DFT results

calcium hydride (Fm-3m) was studied in PBE, where its volume per atom equals 13.3 A^3/atom. Experiment gives CaH2 (Pnma) a volume of 12.23 Å³/atom (293 K, diffraction).
Within PBE, Co3Zn2C (P4332) is found to have a volume per atom of 10.4 A^3/atom.
tungsten phosphide (I41md) (+2% strain applied along the [100] axis) was studied in SevenNet-0 (machine-learned potential), where its volume per atom equals 14.6 A^3/atom. In experiments on unstrained WP (Pnma), the volume is 14.39 Å³/atom (diffraction).
Within PBE, Al1 Cd1 Co1 Ru1 (P4mm) is found to have a volume per atom of 14.5 A^3/atom.
Br3 Li6 N1 (Fm-3m) (under 4 GPa) was studied in PBEsol, where its volume per atom equals 15.7 A^3/atom. When Br3 Li6 N1 (Fm-3m) at ambient pressure is measured, the volume is 17.59 Å³/atom (diffraction).
Within r2SCAN, O6 Pb2 Sn1 Ti1 (Pmm2) is found to have a volume per atom of 13.3 A^3/atom.
Within PBEsol, Fe1 Li1 O1 S1 (P4/nmm) (remark: not the ground state) is found to have a volume per atom of 12.5 A^3/atom.
Within PBEsol, Ni4SiGe3 (Pm) (at 6 GPa) is found to have a volume per atom of 12.4 A^3/atom.
Within PBEsol, Cu2 Fe1 S1 Se2 (P3m1) (+2% strain applied along the [11-20] axis) is found to have a volume per atom of 17.6 A^3/atom.
Within PBEsol, C2 N3 Nb3 Ta2 (Amm2) ((001) in-plane biaxial strain of +1.2%) is found to have a volume per atom of 11.1 A^3/atom.
Within GFN1-xTB (tight binding), Al2 As4 Ga3 P1 (R3m) is found to have a volume per atom of 22.8 A^3/atom.
N5 Ta2 W3 (P-6m2) was studied in rSCAN, where its volume per atom equals 10.4 A^3/atom.